Crystal & Symmetry & Method & Mean atomic volume [A^3/atom] & measured \\
\hline
Lu2Fe12P7 & P-6 & DFT-r2SCAN & 12 & - \\
CuFeCr$_{2}$O$_{7}$ & P1 & r²SCAN+U & 12 & - \\
C$_{10}$H$_{10}$Cl$_{6}$N$_{2}$O$_{2}$U & P-1 & r²SCAN+rVV10 & 14 & volume = 14.89 Å³/atom (293 K, diffraction) \\
Nb$_{8}$Au & I4/mmm & DFT-r2SCAN & 18 & - \\
Y$_{6}$As$_{5}$Te & C2/m & r²SCAN+rVV10 & 25 & - \\
LaCoAl$_{5}$ & P4/mmm & DFT-r2SCAN & 18 & - \\
CeCmZr2O7 & Imma & r²SCAN+U & 14 & - \\
PtZnIn$_{4}$ & P4/mmm & DFT-r2SCAN & 22 & - \\
C$_{12}$H$_{19}$NO$_{6}$ & P2$_{1}$ & r²SCAN+rVV10 & 8 & - \\
NiPdCuZn & F-43m & DFT-r2SCAN & 12 & - \\
PdAuF$_{6}$ & P-1 & DFT-r2SCAN & 14 & - \\
Y$_{6}$SnGe$_{2}$Te$_{3}$ & C2/m & r²SCAN+rVV10 & 28 & - \\
La7PtCl12 & R-3, no. 148 & r²SCAN+rVV10 & 32 & - \\
MnIn$_{2}$CrO$_{6}$ & P1 & r²SCAN+U & 11 & - \\
RbCl$_{8}$ & C2/m & r²SCAN+rVV10 & 28 & - \\
SrLa2Rh & P63/mmc & DFT-r2SCAN & 39 & - \\
Rb2NaRuF6 & Fm-3m, no. 225 & DFT-r2SCAN & 15 & - \\
LiAlCr$_{4}$S$_{8}$ & F-43m & DFT-r2SCAN & 18 & - \\
Sr$_{2}$CoPdN & P4/mmm & DFT-r2SCAN & 20 & - \\
Pd$_{2}$ZrSi & Cmcm & DFT-r2SCAN & 16 & - \\
NiFeTeO$_{6}$ & P4$_{2}$nm & r²SCAN+U & 11 & - \\
W$_{2}$Zn$_{9}$Ga$_{3}$ & P-3m1 & DFT-r2SCAN & 16 & - \\
BaZr$_{2}$Bi$_{2}$ & I4/mmm & r²SCAN+rVV10 & 31 & - \\
Ba$_{2}$MgZn$_{3}$Ge$_{4}$ & P-4m2 & DFT-r2SCAN & 22 & - \\
LiNi$_{2}$Si & Fm-3m & DFT-r2SCAN & 10 & - \\
RaMnBi2 & I4/mmm & r²SCAN+rVV10 & 34 & - \\
Na$_{3}$PdRh$_{3}$S$_{8}$ & R-3m & DFT-r2SCAN & 19 & - \\
Ta$_{3}$Fe$_{5}$B$_{2}$ & P4/mbm & DFT-r2SCAN & 11 & - \\
HfCuIn$_{2}$ & P4/mmm & DFT-r2SCAN & 19 & - \\
SrLaCu$_{2}$Si$_{2}$ & P-3m1 & DFT-r2SCAN & 22 & - \\
Zn$_{4}$InSn & F-43m & DFT-r2SCAN & 18 & - \\
SrPt2ZnGa2 & P-3m1 & DFT-r2SCAN & 19 & - \\